DFT results

We ran DFT (r2SCAN) on hexagonal monocalcium aluminate and found that its formation energy per atom is -3.31 eV atom⁻¹. Experimentally, CaAl2O4 (P21/c) has a formation enthalpy of -560 kcal/mol (298 K).
When MnFe8 (space group I4/mmm) is calculated with DFT (r2SCAN), the formation energy per atom is 0.05 eV atom⁻¹.
We ran DFT (r2SCAN) on ordered Sr0.5Ca0.5O2 (space group #5) and found that its formation energy per atom is -2.11 eV atom⁻¹.
We ran DFT (r2SCAN) on Hf3Ti2Ga3 (space group #193) and found that its formation energy per atom is -0.56 eV atom⁻¹.
When GdPdZn2 (space group #63) is calculated with DFT (r2SCAN), the formation energy per atom is -0.59 eV atom⁻¹.
We ran hybrid DFT (HSE06) on CaB2C2 (space group #140) and found that its formation energy per atom is -0.35 eV atom⁻¹.
We ran DFT (r2SCAN) on CaGeTe2 (space group #166) and found that its formation energy per atom is -0.89 eV atom⁻¹.
We ran DFT (r2SCAN) on Sr8Cu3In4N5 (space group #71) and found that its formation energy per atom is -0.63 eV atom⁻¹.
We ran DFT (r2SCAN) on Ca2Zn3Pb6 (space group #63) and found that its formation energy per atom is -0.20 eV atom⁻¹.
We ran DFT (r2SCAN) on alpha-Sr3(PO4)2 (space group R-3m) and found that its formation energy per atom is -3.16 eV atom⁻¹. Experiment gives it a formation enthalpy of -3.27 eV/atom (298 K).
We ran DFT (r2SCAN) on Zn3Ta2O8 (space group C2/c) and found that its formation energy per atom is -2.44 eV atom⁻¹.
When Li3LaAs2 (space group #164) is calculated with hybrid DFT (HSE06), the formation energy per atom is -1.16 eV atom⁻¹.
We ran DFT (r2SCAN) on B1 calcium oxide and found that its formation energy per atom is -3.22 eV atom⁻¹. As measured, it has a formation enthalpy of -635.5 kJ/mol (cubic, 293 K).
When LuAl (space group #57) is calculated with DFT (r2SCAN), the formation energy per atom is -0.44 eV atom⁻¹.
When Hf20Si12B (space group #10) is calculated with DFT (r2SCAN), the formation energy per atom is -0.80 eV atom⁻¹.
We ran DFT (r2SCAN) on ScPdBi (space group #194) and found that its formation energy per atom is -0.60 eV atom⁻¹.
When layered perovskite Sr2MoO4 (space group I4/mmm) is calculated with DFT (r2SCAN), the formation energy per atom is -2.75 eV atom⁻¹.
When ZrCrSi (space group Pnma) is calculated with DFT (r2SCAN), the formation energy per atom is -0.63 eV atom⁻¹.
We ran r2SCAN+U+rVV10 on Mn2ZrF8·6H2O (space group C2/c) and found that its formation energy per atom is -2.00 eV atom⁻¹.
When Mg3Te2S (space group P3m1) is calculated with r2SCAN+rVV10, the formation energy per atom is -1.17 eV atom⁻¹.
When rock-salt LiCl (space group Fm-3m) is calculated with r2SCAN+rVV10, the formation energy per atom is -2.12 eV atom⁻¹. In the lab, it shows a formation enthalpy of -408.8 kJ/mol (cubic, 298 K).
When Mg2VF6 (space group #136) is calculated with r2SCAN+U, the formation energy per atom is -3.56 eV atom⁻¹.
We ran r2SCAN+rVV10 on CaAl2As2 (space group #166) and found that its formation energy per atom is -0.82 eV atom⁻¹.
We ran r2SCAN+U on TiV2O7 (space group #205) and found that its formation energy per atom is -2.61 eV atom⁻¹.
We ran DFT (r2SCAN) on CaMg3Si4O12 (space group #5) and found that its formation energy per atom is -3.12 eV atom⁻¹.
We ran DFT (r2SCAN) on titanium disulfide (space group #164) (non-spin-polarized) and found that its formation energy per atom is -1.50 eV atom⁻¹. Measurements on TiS2 (P-3m1) find a formation enthalpy of -426.9 kJ/mol (powder, combustion calorimetry).
We ran DFT (r2SCAN) on TiTa2O6 (space group #136) and found that its formation energy per atom is -3.05 eV atom⁻¹.
We ran hybrid DFT (HSE06) on marcasite-type RuP2 (space group Pnnm) and found that its formation energy per atom is -0.83 eV atom⁻¹.
We ran hybrid DFT (HSE06) on orthorhombic BeSiN2 (space group Pna21) and found that its formation energy per atom is -1.31 eV atom⁻¹.
When NdErFe17 (space group #160) is calculated with DFT (r2SCAN), the formation energy per atom is 0.03 eV atom⁻¹.
We ran DFT (r2SCAN) on Ba4Y2Fe2O11 (space group #26) and found that its formation energy per atom is -2.82 eV atom⁻¹.
We ran r2SCAN+rVV10 on B2 CaCd (space group #221) and found that its formation energy per atom is -0.37 eV atom⁻¹.